DFT results

According to HSE06+D3, matlockite (PbClF) [P4/nmm] has a calculated least direct gap of 4.62 eV, a density of 7.29 g/cm³ and an energy above competing phases of -41 meV/atom. Measurements on it find a band gap of 5.2 eV (single crystal, reflection spectroscopy) and a density of 7.05 g/cm³ (matlockite). At the r2SCAN+U level, Li1 O5 Si1 V1 [No. 11] shows a calculated least direct gap of 2.56 eV. According to r2SCAN+rVV10, Bi1 I1 O2 Zn1 [No. 99] has a calculated least direct gap of 2.80 eV. According to hybrid DFT (HSE06), Si2OF6 [R-3] has a calculated least direct gap of 9.50 eV.